{"formula": "Ge3C2", "sg": "Imm2", "xc": "GGA-PBEsol", "mean atomic volume [Å^3/atom]": 13.6}
{"formula": "In2Al2P3Sb", "sg": "R3m", "case": "substitutional Sn impurity at the Sb site (SnSb), substituted fraction x = 1/4", "xc": "PET-MAD-S 1.6 (machine-learned potential)", "substitution energy [eV]": 0.73}
{"formula": "Cd6S5Se", "sg": "Cm", "xc": "r²SCAN", "effective mass of electrons [m0]": 0.14}
{"formula": "Ti6Ni7", "sg": "R-3m", "xc": "MEAM (force field)", "lowest zone-center optical phonon frequency (negative if imaginary) [cm-1]": 83.15}
{"formula": "cinnabar-type HgO", "case": "substitutional Be impurity at the Hg site (BeHg), 16.7% Be-doped", "experiment": "undoped HgO (Pnma): band gap 1.9 eV (powder)", "xc": "HSE", "computed width of the largest electronic gap close to EF [eV]": 2.561, "computed ε(lowest unoccupied) − ε(highest occupied) [eV]": 2.561}
{"formula": "LiYMo3O8", "sg": "P3m1", "case": "S substituting for O (next to 1 Li), 1 in 24", "xc": "r²SCAN", "lattice parameter a [Å]": 5.813, "length of lattice vector c [Å]": 5.253, "average nearest-neighbor distance at the doped site [Å]": 2.067, "change in cell volume per atom [%]": 2.678}
{"formula": "Cu3SbS4", "sg": "Fmm2", "experiment": "Cu3SbS4 (famatinite, I-42m): band gap 0.74 eV (298 K)", "xc": "r²SCAN", "computed band gap Eg [eV]": 0.00}
{"formula": "La3Ag2Zn(110) slab", "sg": "P4/mmm", "case": "slab thickness = 10.6 Å", "xc": "r²SCAN+SOC", "DOS near EF (about ±0.2 eV) [states/eV per atom]": 0.982}
{"formula": "LaInAl", "sg": "Pnma", "xc": "r²SCAN", "lattice parameter a [Å]": 7.642, "lattice parameter b [Å]": 4.649, "length of lattice vector c [Å]": 8.844}
{"formula": "Pd2Ge", "sg": "P31m", "case": "substitutional vanadium impurity at the Pd site (11-fold site), substituted fraction x = 1/18", "xc": "r²SCAN", "lattice parameter a [Å]": 6.655, "length of lattice vector c [Å]": 3.560, "⟨d⟩ from the doped site to its 11 NNs [Å]": 2.850, "change in cell volume per atom [%]": 0.528}
{"formula": "BSe", "sg": "P-3m1", "case": "sheet, 2 layers", "xc": "r²SCAN+D4", "remark": "doubtful: the cell may not be fully relaxed", "IP [eV]": 5.43}
{"formula": "Mn3ReO6", "sg": "P21/c", "xc": "r²SCAN", "remark": "not the ground state; doubtful", "β (conventional cell) [degrees]": 124.5}
{"formula": "YAu2Al2(100) slab", "sg": "I4/mmm", "case": "slab thickness = 10.2 Å", "xc": "r²SCAN+D3(BJ)", "computed band gap Eg [eV]": 0.00}
{"formula": "Sc2RuZn4", "sg": "P4/nmm", "case": "substitutional Cu impurity at the Zn site (CuZn), substituted fraction x = 1/16", "xc": "BEEF-vdW", "DOS near EF (about ±0.4 eV) [states/eV per atom]": 0.422}
{"formula": "V8AlGa3", "sg": "Immm", "xc": "r²SCAN", "DOS near EF (about ±0.4 eV) [states/eV per atom]": 0.862, "energy relative to the composition-weighted average of V2Ga and V2Al in their I4/mmm forms [meV/atom]": 0.888}
{"formula": "Ba2GeBi2", "sg": "C2/m", "case": "(010) surface, 9.2 Å film", "xc": "PET-OMAD-S+D3(BJ) (machine-learned potential)", "E_surf [J m-2]": 0.76}